tetragonal Nb4W5Mo (space group P4/mmm), under uniaxial strain of -2.4% in the [100] direction / TM / density of states within about 0.2 eV of the Fermi level: 0.524 states/eV per atom
tetragonal HfZr2Cu (space group P4/mmm) / hybrid DFT (HSE06) / density of states within about 0.2 eV of the Fermi level: 0.521 states/eV per atom
orthorhombic Zr2TaGe6 (space group C222) / DFT (r2SCAN) / density of states within about 0.2 eV of the Fermi level: 0.289 states/eV per atom
hexagonal Ag5Si (space group P-62m) / DFT (LDA) / density of states within about 0.2 eV of the Fermi level: 0.349 states/eV per atom
1T-PdSe2 (space group P-3m1) / HSEsol / density of states within about 0.2 eV of the Fermi level: 0.286 states/eV per atom / mean Fermi velocity: 5.736 10⁵ m/s
monoclinic OsRuRh8 (space group P2/m), -3% equibiaxial strain in (100), other strain components zero / DFT-PBEsol (remark: doubtful: the average over energy may be far from the value at the Fermi level itself, and can even change the other way) / density of states within about 0.2 eV of the Fermi level: 1.043 states/eV per atom
tetragonal HfNb2Cu (space group P4/mmm), at the lattice parameters of HfZr2Cu / DFT-PBEsol / density of states within about 0.2 eV of the Fermi level: 1.150 states/eV per atom / mean Fermi velocity: 2.928 10⁵ m/s / elastic constant C11: 136.4 GPa / elastic constant C12: 50.45 GPa / elastic constant C13: 103.7 GPa / elastic constant C33: 97.60 GPa
Cr5W4 (space group P-3m1) / DFT (r2SCAN) / density of states within about 0.2 eV of the Fermi level: 0.582 states/eV per atom
orthorhombic Ag2In2GaSn3 (space group C222), (100)-plane biaxial strain: -1% / PBEsol+D3(BJ) / density of states within about 0.2 eV of the Fermi level: 0.357 states/eV per atom
Rh5Pt (space group Cmmm) / hybrid DFT (HSE06) / density of states within about 0.2 eV of the Fermi level: 0.947 states/eV per atom / shear modulus (Hill average): 158.3 GPa / Young's modulus (Hill average): 401.8 GPa / Poisson's ratio (Hill average): 0.269 / longitudinal speed of sound in a polycrystal: 5.925 km/s / transverse speed of sound in a polycrystal: 3.330 km/s
tetragonal LaBiS (space group P4/nmm), -2.4% equibiaxial strain in (001), other strain components zero / vdW-DF-cx (remark: doubtful: the k-mesh, or the interpolation on it, may be too coarse) / density of states within about 0.2 eV of the Fermi level: 0.107 states/eV per atom
tetragonal PbPd6Bi (space group P4/mmm), at the lattice parameters of TiPd6Bi / DFT-PBEsol (remark: doubtful: the k-mesh, or the interpolation on it, may be too coarse) / density of states within about 0.2 eV of the Fermi level: 0.391 states/eV per atom
HTT La2NiO4, (001)-plane biaxial strain: +2% / DFT-PBEsol / density of states within about 0.2 eV of the Fermi level: 0.246 states/eV per atom / spin polarisation near the Fermi level: -41.76 % / largest spin moment on one atom: 0.447 μB; vs measured: unstrained La2NiO4 (P42/ncm): ordered moment = 1.7 μB (for Ni, roughly)
TaW7 (space group P4/mmm) / TPSS / density of states within about 0.2 eV of the Fermi level: 0.351 states/eV per atom
orthorhombic Au2InBi (space group Pmmm) / optPBE-vdW / density of states within about 0.2 eV of the Fermi level: 0.457 states/eV per atom / mean Fermi velocity: 9.830 10⁵ m/s
rhombohedral Ga4AlN2As3 (space group R3m), P = 15 GPa / hybrid DFT (HSE06) / density of states within about 0.2 eV of the Fermi level: 0.048 states/eV per atom
orthorhombic Mg2ScIn3 (space group Cmmm) / DFT-PBEsol / density of states within about 0.2 eV of the Fermi level: 0.455 states/eV per atom
PtCd4 (space group Ccce), on the lattice of PtSn4 / DFT (r2SCAN) / density of states within about 0.2 eV of the Fermi level: 0.387 states/eV per atom
rock-salt LaS (space group Fm-3m) / vdW-DF3-opt1 / density of states within about 0.2 eV of the Fermi level: 0.570 states/eV per atom / mean Fermi velocity: 6.941 10⁵ m/s / shear modulus (Hill average): 42.36 GPa / Young's modulus (Hill average): 109.8 GPa / elastic constant C11: 220.4 GPa / elastic constant C12: 24.04 GPa
In3LaAs2 (space group P-3m1) / r²SCAN+D3(BJ) / density of states within about 0.2 eV of the Fermi level: 0.488 states/eV per atom
Hf4ZnGaN2 (space group P-6m2), +3% uniaxial strain along [11-20] / DFT (r2SCAN) / density of states within about 0.2 eV of the Fermi level: 0.288 states/eV per atom / energy relative to the unstrained cell: 10.08 meV/atom / uniaxial stress, positive in tension: 6.989 GPa
triclinic Ag5Al4 (space group P-1), under uniaxial strain of -1.5% in the [001] direction / DFT-PBEsol / density of states within about 0.2 eV of the Fermi level: 0.199 states/eV per atom / energy relative to the unstrained cell: 1.690 meV/atom / uniaxial stress, positive in tension: -2.311 GPa
trigonal Ti2SnSe6 (space group P-31m), at the lattice parameters of Hf2SnSe6 / rev-vdW-DF2 / density of states within about 0.2 eV of the Fermi level: 0.500 states/eV per atom / shear modulus (Hill average): 4.89 GPa / Young's modulus (Hill average): 13.29 GPa / elastic constant C11: 42.28 GPa / elastic constant C12: 32.31 GPa / elastic constant C13: 12.35 GPa
rhombohedral ScPdCu3Ni (space group R3m) / DFT (r2SCAN) / density of states within about 0.2 eV of the Fermi level: 0.401 states/eV per atom